B2 PdCu [Pm-3m], -0.5% biaxial strain in the (111) plane; SCAN; volume per atom: 13.0 Å3/atom [expt.: unstrained PdCu (Pm-3m): volume = 13.34 Å³/atom (diffraction)]
Ca₄TeSI₂ [P2/m, no. 10]; optPBE-vdW; volume per atom: 30.6 Å3/atom